Calculated properties

When a neutral missing Si atom (v_Si) (site 3 of 4) in SiGe in #156 (supercell size: 32 atoms, chemical potential limit: Ge-rich) is calculated with MS2 (remark: doubtful: it includes the strain energy of another functional's geometry), the formation energy E_f is 3.13 eV. We ran LDA on MgZnGeO4 in #74 and found that its effective mass of electrons is 0.27 m0. We ran PBE on the (010) face of SnGe2C3 in #44 (10.0 Å film with H-terminated surfaces) (remark: doubtful: it includes the strain energy of another functional's geometry) and found that its surface formation energy with respect to the bulk and H2 molecules is -0.328 J/m^2. We ran HSE06@PBE on a nanosheet of r-BN (1 layer thick) and found that its calculated minimum vertical band gap is 6.170 eV. As measured, BN (hexagonal layered, P63/mmc) has a smallest direct gap of 6.36 eV (film, 300 K, photocurrent excitation spectroscopy). We ran r2SCAN+D3(BJ) on a (10-10) film of ScCuSi (about 11 Å thick (on the ordered crystal's own axes)) and found that its work function Φ is 3.13 eV. We ran HSE06 on Cd5HgS5Se in #157 and found that its calculated largest energy gap near the Fermi level is 1.770 eV and its calculated energy separation between the highest filled and lowest empty states is 1.770 eV. We ran LDA on K5Sr2Sb3 in #139 (remark: doubtful: it includes the strain energy of another functional's geometry) and found that its formation energy from the elements is -0.65 eV per atom. We ran PBEsol on InAl3N4 in #8 and found that its a-axis lattice constant is 11.78 Å, its length of lattice vector b is 3.205 Å and its lattice parameter c is 5.572 Å. When an In dopant on a Sn site (In_Sn) in Ni3Cd2Sn2 in #12 (10% In-doped) is calculated with LDA, the electronic DOS in a window of about ±0.4 eV centered on the Fermi energy is 0.609 states/eV per atom. When the (001) face of Ruddlesden-Popper Ba2PbO4 (6.7 Å thin film) is calculated with SevenNet-l3i5+D3(BJ) (machine-learned potential), the γ_surf is 0.70 J/m^2. When Sn3Ge8Si3 in #8 is calculated with PBE, the mean bond length at the Sn site for 4-fold coordination is 2.702 Å. When the (10-10) surface of wurtzite GaN in P63mc (8.4 Å film) is calculated with PBE, the γ_surf is 1.53 J/m^2. We ran PBEsol on neutral interstitial H (H_i) in NiAs-type NiTe in #194 (supercell size: 32 atoms, chemical potential limit: Ni-rich) and found that its formation energy E_f is 0.89 eV. We ran PBEsol on HfZr3O8 in #25 and found that its a-axis lattice constant is 3.579 Å, its length of lattice vector b is 7.155 Å and its lattice parameter c is 5.164 Å. When the (11-20) face of Y2OTe2 in #187 (6.0 Å thin film) is calculated with r2SCAN, the ionisation energy is 4.46 eV. When an Al dopant on a Sn site (Al_Sn) in CsRbSnI6 in #216 (1 of 4 replaced) is calculated with MACE-MPA-0 (machine-learned potential), the ΔE_sub is -0.30 eV.